Q: What does r²SCAN+rVV10 give for MgZrAs2Se6 (space group Pmc21)?
A: The V/N is 25.6 A^3/atom.

Task: estimate the r²SCAN result for RhPd2 (space group P4/nmm).
Answer: V/N 14.5 A^3/atom

Q: What does r²SCAN give for the titanium manganese aluminum hydride Ti4Mn4AlH2 (space group No. 63)?
A: The V/N is 12.6 A^3/atom.

Q: What does r²SCAN+U give for the nickel hafnium oxide Ni3HfO5 (space group No. 63)?
A: The V/N is 9.8 A^3/atom.

Task: estimate the r²SCAN result for VRh2Ir (space group P4/mmm).
Answer: V/N 13.6 A^3/atom

Task: estimate the r²SCAN+rVV10 result for the mercury cadmium oxide HgCdO2 (space group No. 51).
Answer: V/N 13.7 A^3/atom
As measured, HgCdO2 (C2/m) has a volume of 15.04 Å³/atom (diffraction).

Task: estimate the r²SCAN+U result for Fe3InO6 (space group Cm).
Answer: V/N 11.2 A^3/atom

Task: estimate the r²SCAN result for the tantalum carbide Ta5C3 (space group No. 166).
Answer: V/N 13.1 A^3/atom

Q: What does r²SCAN+rVV10 give for the zirconium vanadium sulfide ZrV2S5 (space group No. 2)?
A: The V/N is 19.2 A^3/atom.

Q: What does r²SCAN+rVV10 give for S5Sb2Si (space group No. 14)?
A: The V/N is 27.0 A^3/atom.

Task: estimate the r²SCAN+rVV10 result for Cu3Ge2Sb5 (space group No. 123).
Answer: V/N 22.8 A^3/atom

Q: What does r²SCAN give for the titanium manganese germanide Ti2Mn3Ge (space group No. 194)?
A: The V/N is 14.2 A^3/atom.